Simulation summary

CsRb4I2Cl3 (Immm) was studied in HSE12s, where its computed band gap equals 4.99 eV. BaAg5 (P6/mmm) was studied in PET-OMat-S (machine-learned potential), where its formation energy equals -0.18 eV per atom. AgAuSe2 (C2/m) was studied in DFT (PBEsol) (remark: without LO-TO splitting), where its highest zone-center phonon frequency equals 212 cm⁻¹. Ca4ZnAl (P4/mmm) was studied in DFT (PBEsol), where its formation energy equals -0.15 eV per atom. Cd2Sn2As2BiSb (C2) (at 2 GPa) was studied in HISS, where its computed band gap equals 0.36 eV. Within SevenNet-l3i5 (machine-learned potential), LuInAl2O6 (P-3m1) is found to have an elastic constant C44 of 119.2 GPa, a Poisson's ratio (Hill average) of 0.289, a longitudinal speed of sound in a polycrystal of 6.761 km/s, a transverse speed of sound in a polycrystal of 3.684 km/s and an elastic Debye temperature of 544.6 K. VMnGa2 (F-43m) (on the lattice of VMnAl2) was studied in DFT-LDA, where its largest spin moment on one atom equals 0.000 μB. Ta2W3Mn (R-3m) was studied in HSE06 hybrid DFT (remark: doubtful), where its shear modulus (Hill average) equals 89.60 GPa, its Young's modulus (Hill average) equals 238.8 GPa, its elastic constant C11 equals 411.6 GPa, its elastic constant C12 equals 200.8 GPa, its elastic constant C13 equals 145.2 GPa and its elastic constant C33 equals 350.7 GPa. Ge2N2S (I4/mmm) was studied in WC, where its volume equals 16.5 Å³ per atom. Within DFT (PBEsol), Ra2Be4AsP3 (Amm2) is found to have a formation energy of -0.66 eV per atom. Within r2SCAN meta-GGA, B3 beryllium sulfide (-0.75% biaxial strain in the (110) plane) is found to have an energy relative to the unstrained cell of 1.214 meV/atom and a mean in-plane stress, positive in tension of -1.714 GPa. Within DFT (PBEsol), Cs4Li4PoTe3 (I4mm) is found to have a shear modulus (Hill average) of 9.43 GPa, a Young's modulus (Hill average) of 23.82 GPa, an elastic constant C11 of 37.91 GPa, an elastic constant C12 of 2.59 GPa and an elastic constant C13 of 11.12 GPa. Ti3TeO5 (P31m) was studied in r²SCAN+D3(BJ) (remark: doubtful), where its mean electron effective mass equals 2.38 electron masses. Mg2CoZn2In (C2/m) was studied in PBEsol+DMFT, where its largest lasting moment of a d shell in the paramagnet equals 0.269 μB, its largest instantaneous moment of a d shell equals 1.357 μB and its mass enhancement of the quasiparticles equals 1.408. Within optB86b-vdW, baddeleyite-type TaNO is found to have a formation energy of -2.15 eV per atom. Experimentally, In2Ga3N5 (alloy, P63mc) has a band gap of 2.05 eV (film, optical transmission). Within HSE06 hybrid DFT, In2Ga3N5 (Imm2) is found to have a computed smallest direct gap of 1.569 eV.